First-principles data

At the r2SCAN+rVV10 level, rhombohedral FrPaBr6 [R-3m] shows a computed least direct gap of 2.17 eV, a computed band gap with spin-orbit coupling of 1.96 eV and a computed least direct gap with spin-orbit coupling of 1.96 eV.

At the HSE06 hybrid DFT level, monoclinic SrAlB3O6F2 [P2_1/c] shows a computed least direct gap of 7.84 eV and a computed band gap with spin-orbit coupling of 7.84 eV.

At the HSE06 hybrid DFT level, BaZnVF7 [P21/c] shows a computed least direct gap of 3.62 eV.

At the HSE06 hybrid DFT level, rhombohedral CeBr2F [R3m] shows a computed least direct gap of 4.38 eV.

According to HSE06 hybrid DFT, monoclinic MoO2(TeO3) [P2_1/c] has a computed least direct gap of 3.96 eV, a computed band gap with spin-orbit coupling of 3.89 eV and a computed least direct gap with spin-orbit coupling of 3.94 eV.

According to HSE06 hybrid DFT, monoclinic Tl2InGaI4 [P2/m] has a computed least direct gap of 1.81 eV, a computed band gap with spin-orbit coupling of 1.59 eV and a computed least direct gap with spin-orbit coupling of 1.61 eV.

At the HSE06 hybrid DFT level, C13H14N2O6 [P1] shows a computed least direct gap of 2.40 eV and a computed band gap with spin-orbit coupling of 2.40 eV.

According to HSE06 hybrid DFT, hexagonal Ce3CoAlS7 [P6_3] has a computed least direct gap of 1.97 eV.

According to r2SCAN+rVV10, monoclinic PbMgSn2Cl8 [P2/m] has a computed least direct gap of 3.22 eV and a computed band gap with spin-orbit coupling of 2.65 eV.

At the HSE06 hybrid DFT level, orthorhombic Cs2OsO4 [Cmcm] shows a computed least direct gap of 2.64 eV.

At the HSE06 hybrid DFT level, monoclinic LiSr2ScB4O10 [P2_1/c] shows a computed least direct gap of 6.76 eV and a computed band gap with spin-orbit coupling of 6.76 eV.

At the HSE06 hybrid DFT level, C19H17NS [P-1] shows a computed least direct gap of 4.75 eV and a computed band gap with spin-orbit coupling of 4.74 eV.

At the HSE06 hybrid DFT level, rhombohedral MgAl2Se4 [R-3m] shows a computed least direct gap of 2.09 eV, a computed band gap with spin-orbit coupling of 1.94 eV and a computed least direct gap with spin-orbit coupling of 1.94 eV.

At the HSE06 hybrid DFT level, monoclinic NaSbSe2 [C2/c] shows a computed least direct gap of 0.90 eV, a computed band gap with spin-orbit coupling of 0.80 eV and a computed least direct gap with spin-orbit coupling of 0.80 eV. Experimentally, NaSbSe2 (Fm-3m) has a band gap of 1.3 eV (298 K, approximate).

According to HSE06 hybrid DFT, monoclinic Li4CrSiO6 [C2] has a computed least direct gap of 2.41 eV.

At the HSE06 hybrid DFT level, Li4Sr3P4 [Immm] shows a computed least direct gap of 0.94 eV and a computed band gap with spin-orbit coupling of 0.80 eV.

According to HSE06 hybrid DFT, monoclinic Ta2O5 (tantalum pentoxide) [Cm] has a computed least direct gap of 4.76 eV, a computed band gap with spin-orbit coupling of 4.64 eV and a computed least direct gap with spin-orbit coupling of 4.72 eV. Measurements on Ta2O5 (Amm2) find a band gap of 4.0 eV (powder, diffuse reflectance). Measurements on Ta2O5 (phase not stated) find a band gap of 3.9 eV.

At the HSE06 hybrid DFT level, orthorhombic HoTmAg2Te4 [Cmm2] (remark: 4f levels left out) shows a computed least direct gap of 1.44 eV, a computed band gap with spin-orbit coupling of 1.34 eV and a computed least direct gap with spin-orbit coupling of 1.37 eV.

According to HSE06 hybrid DFT, triclinic Rb6RhF12 [P-1] has a computed least direct gap of 2.33 eV.

According to HSE06 hybrid DFT, monoclinic RbSrCdCl5 [C2/c] has a computed least direct gap of 5.51 eV and a computed band gap with spin-orbit coupling of 5.49 eV.

According to HSE06 hybrid DFT, monoclinic Cs3Nb2AsSe11 [Cc] has a computed least direct gap of 2.05 eV and a computed band gap with spin-orbit coupling of 1.92 eV.

At the r2SCAN+U level, monoclinic NiMnV2O7 [C2] shows a computed least direct gap of 1.62 eV.

At the HSE06 hybrid DFT level, triclinic C30H36Br2N2O4 [P-1] shows a computed least direct gap of 2.59 eV and a computed band gap with spin-orbit coupling of 2.56 eV.

According to r2SCAN meta-GGA, triclinic Ti2ON2 [P1] has a computed least direct gap of 1.25 eV.